First-principles data

We ran PBEsol on FrGaP (space group Immm) (remark: without LO-TO splitting) and found that its highest zone-center phonon is 339 cm-1. We ran r2SCAN on an Au$_{\mathrm{Pd}}$ center in RhPd$_3$As$_8$ (space group R$\bar{3}$) (1 in 6) and found that its substitution energy is 0.67 eV. When a B$_{\mathrm{C}}$ center in Sc$_2$C (space group P$\bar{3}$m1) (1 in 9) is calculated with HSE06, the density of states within about 0.4 eV of the Fermi level is 0.536 states/eV per atom. We ran PBEsol on the Rb$_2$AgCl$_7$(100) surface (space group C2/m) (10.0 Å film) and found that its electron affinity is 5.25 eV. When HfSn$_3$S$_4$Se$_4$ (space group Cm) is calculated with rVV10 (remark: without LO-TO splitting), the highest zone-center phonon is 308 cm-1. We ran PET-MAD-S 1.6 (machine-learned potential) on ordered ZnSe$_{0.2}$Te$_{0.8}$ (space group I$\bar{4}$m2) and found that its lowest optical phonon at the zone centre (negative if imaginary) is 44.30 cm⁻¹. We ran PBEsol on Ti$_2$Pd$_2$In (space group P4/mbm) and found that its density of states within about 0.2 eV of the Fermi level is 0.877 states/eV per atom, its shear modulus (Hill average) is 48.73 GPa, its Young's modulus (Hill average) is 131.8 GPa, its elastic constant C11 is 215.9 GPa, its elastic constant C12 is 120.2 GPa and its elastic constant C13 is 126.3 GPa. We ran PET-OMat-S (machine-learned potential) on an Ag$_{\mathrm{Pt}}$ center in BaPtSi$_3$ (space group I4mm) (1 in 5) and found that its substitution energy is 2.07 eV. When the MnFe$_6$Ge$_6$(10$\bar{1}$1) surface (space group P6/mmm) (3.8 Å film) is calculated with PBEsol, the work function is 4.57 eV. We ran r2SCAN on the (010) surface of WVO4 (space group Pbcn) (5.5 Å film) (remark: not the ground state) and found that its mean distance to the nearest neighbour is 1.827 Å, its distance between the film's outermost nuclei is 4.876 Å and its shortest distance between two atoms is 1.778 Å. When the RhNi$_4$Al$_5$(110) surface (space group P4/mmm) (8.2 Å film) is calculated with PBEsol, the density of states within about 0.2 eV of the Fermi level is 0.533 states/eV per atom. We ran BLYP on Nb$_8$Mn$_3$Fe$_5$ (space group Pm$\bar{3}$m) (remark: doubtful: it includes the strain energy of another functional's geometry) and found that its energy of mixing from NbMn and NbFe in the Pm-3m structure is 10.52 meV/atom. We ran LDA on an As$_{\mathrm{Se}}$ center (site 1 of 2) in Zn$_5$SSe$_2$Te$_2$ (space group Cm) (1 in 6) (remark: doubtful: it includes the strain energy of another functional's geometry) and found that its substitution energy is 1.67 eV. We ran PBEsol on Mg$_8$Cu$_5$AuGe$_2$ (space group C2/m) and found that its density of states within about 0.4 eV of the Fermi level is 0.287 states/eV per atom and its energy of mixing from Mg4Au3Ge and Mg4Cu3Ge in the R-3m structure is -6.409 meV/atom. When Co substituting for Nb (4-fold site) in γ-Nb4N3 (space group I4/mmm) (25% Co) is calculated with r2SCAN, the density of states within about 0.4 eV of the Fermi level is 0.634 states/eV per atom. We ran r2SCAN+rVV10 on Ni2ZrGe2 (space group P4/nmm) and found that its formation energy is -0.59 eV/atom. When a Sn$_{\mathrm{i}}^{0}$ center in AgAuSn (space group F$\bar{4}$3m) (24-atom cell) is calculated with r2SCAN+SOC, the density of states within about 0.4 eV of the Fermi level is 0.333 states/eV per atom. When Mg3Pb4Se7 (space group C2/m) is calculated with HSE12, the theoretical smallest direct gap is 1.866 eV and the hole mass (harmonic mean over directions) is 0.330 m_e. When a neutral H interstitial in V6CrGe (space group Pm-3) (32-atom cell) is calculated with TPSS, the density of states within about 0.4 eV of the Fermi level is 0.897 states/eV per atom. We ran PBEsol on Sb substituting for As (site 2 of 2) in Ca8As5S (space group I-4) (1 in 10) and found that its density of states within about 0.4 eV of the Fermi level is 0.440 states/eV per atom. When the (110) surface of Hf3SiN (space group Cmcm) (6.4 Å film) is calculated with r2SCAN, the theoretical band gap is 0.00 eV. When MgTlF$_3$ (space group Pm$\bar{3}$m) is calculated with r2SCAN+rVV10, the theoretical widest gap near the Fermi level is 4.604 eV and the theoretical gap between filled and empty levels is 4.604 eV. We ran PBEsol on a Mn$_{\mathrm{i}}^{0}$ center in La$_2$Zn$_3$MnGe$_4$ (space group P$\bar{4}$m2) (30-atom cell, from the pure elements) and found that its formation energy is 1.83 eV. When a Cd$_{\mathrm{Pt}}$ center (site 2 of 2) in Ni3Ti-type TiPt$_3$ (2.78% Cd) is calculated with r2SCAN, the density of states within about 0.4 eV of the Fermi level is 0.541 states/eV per atom. When the CaRhSb$_2$(100) surface (space group P4/nmm) (4.3 Å film) is calculated with vdW-DF3-opt1 (remark: doubtful), the density of states within about 0.2 eV of the Fermi level is 0.926 states/eV per atom. When ordered In$_{0.5}$Al$_{0.5}$N (space group P3m1) is calculated with HSE06, the theoretical band gap is 2.09 eV. In the lab, In0.5Al0.5N (alloy, wurtzite, P63mc) shows an optical gap of 2.56 eV (film, sputtered on sapphire, degenerate n-type 10^20-10^21 cm-3, Burstein-Moss shifted). We ran PBEsol on Ti6MoWSi8 (space group Cmmm) and found that its formation energy is -0.48 eV/atom. When a Ge$_{\mathrm{Al}}$ center in L12 TiAl$_3$ (1 in 24) is calculated with SevenNet-0 (machine-learned potential), the substitution energy is 0.06 eV. We ran HISS on the CaTl$_2$Br$_4$(100) surface (space group C2/m) (6.1 Å film) and found that its electron affinity is 2.59 eV. We ran PBEsol on a Zn$_{\mathrm{Si}}$ center in CaLa$_2$Si$_2$ (space group P4/mbm) (1 in 12) and found that its density of states within about 0.4 eV of the Fermi level is 0.669 states/eV per atom. We ran r2SCAN on Ti$_8$MnFe$_5$Pd$_2$ (space group I4/mmm) (remark: doubtful: it includes the strain energy of another functional's geometry) and found that its formation energy is -0.27 eV/atom. We ran HSE06 on KCo$_2$Se$_2$ (space group I4/mmm) (remark: doubtful: it relaxed to a cell whose proportions differ from the given one's by over 8%) and found that its density of states within about 0.4 eV of the Fermi level is 0.146 states/eV per atom, its spin polarisation near the Fermi level is -99.86 % and its largest spin moment on one atom is 2.350 μB. In the lab, it shows an ordered moment of 0.72 μB (single crystal, for Co, SQUID-VSM magnetisation).